Calculated properties

HSE gives Ba4SbICl4 (Cm) (uniaxially strained by +1.5% along [010]) a calculated smallest direct gap of 2.398 eV.
DFT-LDA predicts that RbAgCl2 (P4/nmm) has a harmonic mean of the directional hole effective masses of 1.437 m₀.
r2SCAN+D3(BJ) gives Ca3AtI5 (R3) an average electron effective mass of 0.73 m₀.
PET-OMat-S (machine-learned potential) predicts that Ta3Mo5 (Amm2) has a formation enthalpy of -0.12 eV atom⁻¹.
GGA-PBEsol predicts that K2CaMgP2 (P-4m2) (remark: doubtful) has a harmonic mean of the directional hole effective masses of 2.134 m₀.
GGA-PBEsol predicts that Mg2ZrPt4Ge (P4/mmm) (remark: doubtful: the cell is unstable against strain in DFT) has a C11 of 202.7 GPa, a C12 of 89.58 GPa, a C13 of 157.8 GPa, a C33 of 184.3 GPa and a C44 of 69.75 GPa.
HSE gives Ti4WC4 (I4/m) a calculated band gap of 0.00 eV.
SevenNet-0+D3(BJ) (machine-learned potential) predicts that HgZn3Se2Te2 (P3m1) (+1.5% uniaxial strain along [11-20]) has a lowest Γ-point phonon frequency excluding acoustic modes (imaginary reported as negative) of 21.91 1/cm.
GGA-PBEsol predicts that LiCa2AgBr6 (R3) (+3% uniaxial strain along [1-100]) has a volume of 27.9 Å³ per atom.
r²SCAN predicts that Sc2SiGeO7 (Cm) has a volume of 12.0 Å³ per atom.
HSEsol gives Ag2TlPO4 (I-42m) a C44 of -7.85 GPa.
HSE gives NiN (F-43m) a calculated band gap of 0.00 eV.
GGA-PBEsol gives BeZn2Te3 (Cmc21) (remark: doubtful) an orientation-averaged phonon thermal conductivity at room temperature of 14.82 W/(m·K) and an average κ_L at room temperature (isotopically pure) of 15.38 W/(m·K).
PET-OMat-S (machine-learned potential) gives Sr2YScNi4Zn2 (C222) a lowest Γ-point phonon frequency excluding acoustic modes (imaginary reported as negative) of 60.26 1/cm.
PET-MAD-S 1.6 (machine-learned potential) predicts that GaAl3N2Sb2 (P-4m2) has a formation enthalpy of -0.59 eV atom⁻¹.
PET-OMat-S (machine-learned potential) gives V2GaC (R-3m) a formation enthalpy of -0.48 eV atom⁻¹.
GGA-PBEsol gives CsCuC2 (P42/mmc) (uniaxially strained by +0.75% along [110]) (remark: without LO-TO splitting) an ω_max(Γ) of 1951 1/cm. As measured, unstrained CsCuC2 (P42/mmc) has a highest zone-centre phonon of 1945 cm⁻¹ (powder, Raman).
r2SCAN50 predicts that Cd2ZnO3 (Cc) (at 2.5 GPa) has a volume of 13.9 Å³ per atom.
r2SCAN+SOC predicts that YTiGe (P4/nmm) has a volume of 21.0 Å³ per atom. Experiment gives it a volume of 20.85 Å³/atom (diffraction).
SG4 predicts that GaAlN2 (P4/nmm) (at 10 GPa) has a volume of 8.5 Å³ per atom.
GGA-PBEsol gives YAgGa (P-6m2) an elastic Debye temperature θ_D of 301.2 K.
HSEsol predicts that Cu3Sn (I4/mmm) has a volume of 13.9 Å³ per atom. In the lab, Cu3Sn (Cmcm) shows a volume of 14.27 Å³/atom (293 K, diffraction).
PBEsol+D3(BJ) gives GaAl2As2Sb (Imm2) a harmonic mean of the directional hole effective masses of 0.181 m₀.
PET-MAD-S 1.6 (machine-learned potential) gives zinc-blende CdS an orientation-averaged phonon thermal conductivity at room temperature of 15.72 W/(m·K) and an average κ_L at room temperature (isotopically pure) of 16.61 W/(m·K). In the lab, CdS (P63mc) shows a thermal conductivity of 20 W/(m K) (300 K, approximate).
PET-OMAD-S+D3(BJ) (machine-learned potential) predicts that Mg4Si3GeN8 (P1) (uniaxially strained by +2.4% along [010]) has a strain-induced change in total energy of 4.195 meV atom⁻¹ and a σ (uniaxial, tension positive) of 5.293 GPa.
r²SCAN gives Y2Ti2GeSi (P4mm) a phonon-induced electrical resistivity parallel to the basal plane at room temperature of 55.97 μΩ-cm, a c-axis resistivity due to electron-phonon scattering at room temperature of 114.0 μΩ-cm, an electron-phonon coupling constant λ of 0.321 and an average distance an electron travels between collisions at room temperature of 3.355 nm.
PET-OMat-S (machine-learned potential) predicts that RbGaBrCl2 (P1) has an incompressibility of 5 GPa.
GGA-PBEsol gives B2AsN (P-4m2) (at 8 GPa) (remark: without LO-TO splitting) an ω_max(Γ) of 861 1/cm.
DFT-LDA gives Cs2Na2HgSb2 (R-3m) a volume of 39.2 Å³ per atom.
r²SCAN predicts that In3Al2N4As (R3m) (biaxially strained by -3% in the (10-10) plane) has a lowest Γ-point phonon frequency excluding acoustic modes (imaginary reported as negative) of 39.53 1/cm.
WC gives SrS3 (Aea2) a formation enthalpy of -1.08 eV atom⁻¹.
GGA-PBEsol predicts that FrTl2NbS4 (I-42m) (-0.8% uniaxial strain along [110]) has a static dielectric constant of 15.1.